Simulation summary

crystal	space group	case	theory	remark	result	lab value
WMoS₂Te₂	-	two-dimensional crystal	LDA	doubtful	EA 3.53 eV	-
SrCaNi₅Zn₅	Cmm2	uniaxial strain ∥ [100]: +3%	MACE-MPA-0 (machine-learned potential)	-	strain energy 3.711 meV per atom; uniaxial stress σ (positive in tension) 2.396 GPa	-
AlBNAs	R3m	-	RPBE	-	calculated E_gap 0.42 eV	-
zincite (zinc(II) oxide)	-	uniaxial strain ∥ [0001]: -1.5%	rigid-ion Morse (force field)	-	mean atomic volume 11.6 Å³/atom	unstrained ZnO (P63mc): volume = 11.90 Å³/atom (293 K, diffraction)
Ba₂CrOF₆	Cc	-	r2SCAN	-	calculated k-mesh bandgap (can be wider than the actual bandgap, values under 0.1 eV given as 0) 0.33 eV	-
WZ aluminum arsenide	-	uniaxial strain ∥ [11̄00]: -0.75%	LDA	-	lowest zone-center optical phonon frequency (negative if imaginary) 67.31 1/cm; one-third of the trace of the high-frequency dielectric tensor 9.460; direction-averaged n(0) 3.076	unstrained AlAs (zincblende, F-43m): electronic permittivity = 8.16, refractive index = 3.178 (at 573 nm)
W₂HfSnTe₈	C2/m	-	PET-MAD-S 1.6 (machine-learned potential)	-	lowest zone-center optical phonon frequency (negative if imaginary) -136.2 1/cm	-
GePdO₂	P4/mmm	-	MACE-MPA-0 (machine-learned potential)	without LO-TO splitting	maximum zone-center phonon frequency (no LO-TO splitting) 550 1/cm	-
Cs₂SiCl₂F₄	I4/mmm	biaxially strained by -0.5% in the (110) plane	r2SCAN	-	orientationally averaged effective hole mass (harmonic average) 2.165 m_0; strain energy 0.224 meV per atom; mean biaxial stress (tension positive) -0.109 GPa	-
CrTi2HfN4	Pmmm	-1% biaxial strain in the (001) plane	PBEsol	-	distance from titanium to the furthest atom in its first coordination sphere 2.184 angstrom; out-of-plane strain normal to (001) 0.649 %	-
Ba3ZrTi2O9	Amm2	+2% biaxial strain in the (001) plane, other dimensions held	PBEsol	-	strain energy 12.14 meV per atom; mean biaxial stress (tension positive) 6.921 GPa	-
LaPt2GeSi	Pmm2	+3% biaxial strain in the (100) plane	BLYP	-	DOS within ~0.2 eV of E_F 0.560 states/eV per atom	-
Ba₄HfZrTi₂O₁₂	Amm2	biaxially strained by -1% in the (100) plane	PBE	-	distance from zirconium to the furthest atom in its first coordination sphere 2.148 angstrom; out-of-plane strain normal to (100) 0.630 %	-
AlWN₂	P3̄m1	-	PET-OMat-S (machine-learned potential)	without LO-TO splitting	maximum zone-center phonon frequency (no LO-TO splitting) 701 1/cm	-
Pt₂SSe₃	P3m1	-	rev-vdW-DF2	-	formation enthalpy -0.39 eV/atom	-
PbZrO3	Amm2	at 1.5 GPa	HSE06	-	calculated lowest direct bandgap 3.965 eV	-
PtNi₃Al₄	R3	3 GPa	PBEsol	-	a-axis length 6.546 angstrom; lattice parameter c 8.062 angstrom; volumetric mass density 7.977 g/cm^3; average distance from each atom to its closest neighbor 2.410 angstrom; shortest Pt nearest-neighbour distance 2.474 angstrom; distance from platinum to the furthest atom in its first coordination sphere 2.865 angstrom	-
InGaAlN3	P3m1	-	PBEsol	-	m_e* 0.13 m_0	-
Ni₂Zn₂SbAs	P4mm	uniaxial strain ∥ [001]: -1.5%	r2SCAN	-	DOS within ~0.2 eV of E_F 0.382 states/eV per atom	-
In₂GaTe₂Se	Immm	3 GPa	PET-OMat-S (machine-learned potential)	-	mean atomic volume 26.2 Å³/atom	-
W₂Nb	I4/mmm	lattice parameters set to W₂Mo values	PBEsol	-	DOS within ~0.2 eV of E_F 0.380 states/eV per atom; average v_F 8.789 10⁵ m/s; direction-averaged Drude plasma frequency 7.542 eV; basal-plane Drude plasma energy ħω_p 7.722 eV; unscreened plasma frequency along c 7.168 eV; direction-averaged resistivity scaling figure of merit (ρ_0λ) 8.710 10⁻¹⁶ Ω m²	-
Mg₂SnGeO₆	R3	-	rigid-ion Morse (force field)	-	mean atomic volume 10.4 Å³/atom	-
Pd₄V₂Si₃	Amm2	-	r2SCAN	-	volumetric mass density 8.056 g/cm^3; average distance from each atom to its closest neighbor 2.442 angstrom; a-axis length 2.966 angstrom; unit cell dimension b 10.85 angstrom; lattice parameter c 7.834 angstrom; V-site bond length averaged over the 11 nearest neighbours 2.731 angstrom	-
KLaAsCl	R3m	-	PET-OMAD-S (machine-learned potential)	-	G_H 13.23 GPa; Young's modulus E in the Hill approximation 34.29 GPa; C11 50.26 GPa; C12 24.71 GPa; C13 16.75 GPa; C33 39.46 GPa	-
Ga₃Al₅N₈	Cm	-	PBEsol	-	a-axis length 20.99 angstrom; unit cell dimension b 3.139 angstrom; lattice parameter c 5.431 angstrom; volumetric mass density 4.383 g/cm^3; average distance from each atom to its closest neighbor 1.900 angstrom; angle between the a and c axes of the conventional cell 105.0 deg	-
silver antimony selenide	P3m1	2 GPa	LDA	-	mean atomic volume 27.0 Å³/atom	-
B2 YRh	Pm-3m	-	PBEsol	without LO-TO splitting	maximum zone-center phonon frequency (no LO-TO splitting) 146 1/cm	-
Hf2N2O	P21/m	-	SCAN	doubtful: it includes the strain energy of another functional's geometry	formation enthalpy -2.46 eV/atom	-
PbCdZrTe₄	R3m	-	PBEsol	-	volumetric mass density 7.229 g/cm^3; average distance from each atom to its closest neighbor 2.910 angstrom; a-axis length 4.126 angstrom; lattice parameter c 43.06 angstrom; Zr-site bond length averaged over the 6 nearest neighbours 2.932 angstrom	-
NiAs-type nickel(II) telluride	P6₃/mmc	biaxially strained by -0.5% in the (0001) plane	PW91	doubtful	average v_F 4.773 10⁵ m/s	-
Cu₂NiSn	Pmmn	-	SevenNet-0 (machine-learned potential)	-	mean atomic volume 13.7 Å³/atom	Cu2NiSn (Fm-3m): volume = 13.26 Å³/atom (diffraction)
TiBi₂S₆	Fdd2	biaxially strained by +1.5% in the (001) plane	LDA	doubtful: it relaxed to a cell whose proportions differ from the given one's by over 8%	mean atomic volume 28.2 Å³/atom	-